Relaxed structures from a DFT study of 2H-MoTe2 (P63/mmc) with Sb on 1% of the Te sites (2.6×10²⁰ cm⁻³); bulk layered crystal, periodic array of neutral dopants, at the undoped r2SCAN+rVV10 lattice

They can include metastable forms, forms that only their symmetry keeps from distorting, and reference structures, such as a clean host or a free molecule. Many lattices were held, and may come from another functional.

A doped cell (50 Mo, 1 Sb and 99 Te atoms), relaxed in r2SCAN+rVV10 on the undoped crystal's lattice:
150
Lattice="0 0 -14.1809 8.8555 -15.3382 0 -8.8555 -15.3382 0" pbc="T T T"
Te 0 -26.589 -12.418
Te -1.77 -23.523 -12.425
Te 1.77 -23.523 -12.425
Te -3.543 -20.451 -12.43
Te 0 -20.453 -12.43
Te 3.543 -20.451 -12.43
Te -5.317 -17.38 -12.425
Te -1.773 -17.382 -12.43
Te 1.773 -17.382 -12.43
Te 5.317 -17.38 -12.425
Te -7.087 -14.314 -12.418
Te -3.546 -14.314 -12.425
Te 0 -14.315 -12.43
Te 3.546 -14.314 -12.425
Te 7.087 -14.314 -12.418
Te -5.316 -11.25 -12.42
Te -1.773 -11.248 -12.429
Te 1.773 -11.248 -12.429
Te 5.316 -11.25 -12.42
Te -3.543 -8.182 -12.429
Te 0 -8.18 -12.43
Te 3.543 -8.182 -12.429
Te -1.771 -5.111 -12.429
Te 1.771 -5.111 -12.429
Te 0 -2.042 -12.42
Mo 0 -28.631 -10.614
Mo -1.77 -25.564 -10.62
Mo 1.77 -25.564 -10.62
Mo -3.542 -22.496 -10.631
Mo 0 -22.495 -10.629
Mo 3.542 -22.496 -10.631
Mo -5.313 -19.428 -10.631
Mo -1.771 -19.428 -10.634
Mo 1.771 -19.428 -10.634
Mo 5.313 -19.428 -10.631
Mo -7.084 -16.359 -10.62
Mo -3.542 -16.361 -10.629
Mo 0 -16.361 -10.634
Mo 3.542 -16.361 -10.629
Mo 7.084 -16.359 -10.62
Mo -5.314 -13.294 -10.62
Mo -1.771 -13.293 -10.631
Mo 1.771 -13.293 -10.631
Mo 5.314 -13.294 -10.62
Mo -3.542 -10.225 -10.629
Mo 0 -10.226 -10.633
Mo 3.542 -10.225 -10.629
Mo -1.771 -7.158 -10.633
Mo 1.771 -7.158 -10.633
Mo 0 -4.091 -10.629
Te 0 -26.587 -8.82
Te -1.771 -23.514 -8.832
Te 1.771 -23.514 -8.832
Te -3.54 -20.45 -8.836
Te 0 -20.448 -8.836
Te 3.54 -20.45 -8.836
Te -5.309 -17.386 -8.832
Te -1.769 -17.385 -8.836
Te 1.769 -17.385 -8.836
Te 5.309 -17.386 -8.832
Te -7.085 -14.315 -8.82
Te -3.538 -14.318 -8.832
Te 0 -14.318 -8.836
Te 3.538 -14.318 -8.832
Te 7.085 -14.315 -8.82
Te -5.31 -11.246 -8.828
Te -1.769 -11.248 -8.835
Te 1.769 -11.248 -8.835
Te 5.31 -11.246 -8.828
Te -3.541 -8.178 -8.835
Te 0 -8.18 -8.837
Te 3.541 -8.178 -8.835
Te -1.773 -5.114 -8.835
Te 1.773 -5.114 -8.835
Te 0 -2.049 -8.828
Sb 0 -28.631 -5.395
Te -3.535 -10.221 -5.35
Te 3.535 -10.221 -5.35
Te 0 -4.099 -5.35
Te -1.768 -25.574 -5.35
Te 1.768 -25.574 -5.35
Te -3.545 -22.498 -5.348
Te 0 -22.499 -5.346
Te 3.545 -22.498 -5.348
Te -5.316 -19.43 -5.348
Te -1.772 -19.429 -5.345
Te 1.772 -19.429 -5.345
Te 5.316 -19.43 -5.348
Te -7.091 -16.353 -5.35
Te -3.545 -16.359 -5.346
Te 0 -16.36 -5.345
Te 3.545 -16.359 -5.346
Te 7.091 -16.353 -5.35
Te -5.324 -13.291 -5.35
Te -1.771 -13.29 -5.348
Te 1.771 -13.29 -5.348
Te 5.324 -13.291 -5.35
Te 0 -10.223 -5.347
Te -1.769 -7.159 -5.347
Te 1.769 -7.159 -5.347
Mo 0 -26.587 -3.554
Mo -1.775 -23.52 -3.554
Mo 1.775 -23.52 -3.554
Mo -3.545 -20.452 -3.552
Mo 0 -20.453 -3.551
Mo 3.545 -20.452 -3.552
Mo -5.316 -17.386 -3.554
Mo -1.773 -17.382 -3.551
Mo 1.773 -17.382 -3.551
Mo 5.316 -17.386 -3.554
Mo -7.085 -14.315 -3.554
Mo -3.541 -14.312 -3.554
Mo 0 -14.313 -3.552
Mo 3.541 -14.312 -3.554
Mo 7.085 -14.315 -3.554
Mo -5.303 -11.242 -3.56
Mo -1.769 -11.245 -3.552
Mo 1.769 -11.245 -3.552
Mo 5.303 -11.242 -3.56
Mo -3.538 -8.18 -3.552
Mo 3.538 -8.18 -3.552
Mo -1.769 -5.116 -3.552
Mo 1.769 -5.116 -3.552
Mo 0 -2.057 -3.56
Mo 0 -8.18 -3.55
Te 0 -28.631 -1.77
Te -1.777 -25.566 -1.76
Te 1.777 -25.566 -1.76
Te -3.543 -22.498 -1.756
Te 0 -22.501 -1.758
Te 3.543 -22.498 -1.756
Te -5.315 -19.428 -1.756
Te -1.772 -19.429 -1.756
Te 1.772 -19.429 -1.756
Te 5.315 -19.428 -1.756
Te -7.09 -16.364 -1.76
Te -3.547 -16.358 -1.758
Te 0 -16.359 -1.756
Te 3.547 -16.358 -1.758
Te 7.09 -16.364 -1.76
Te -5.313 -13.287 -1.76
Te -1.772 -13.292 -1.756
Te 1.772 -13.292 -1.756
Te 5.313 -13.287 -1.76
Te -3.542 -10.225 -1.755
Te 0 -10.225 -1.753
Te 3.542 -10.225 -1.755
Te -1.771 -7.158 -1.753
Te 1.771 -7.158 -1.753
Te 0 -4.091 -1.755
